When Ca$_{4}$Pb$_{4}$Mg$_{4}$W$_{3}$TeO$_{24}$ [P1] is calculated with a hybrid's calculation of manganese's light (HSE06 ΔSCF on r2SCAN+U's structure, scaled to measurement), the Mn²⁺ photoluminescence (PL) energy is 1.55 eV.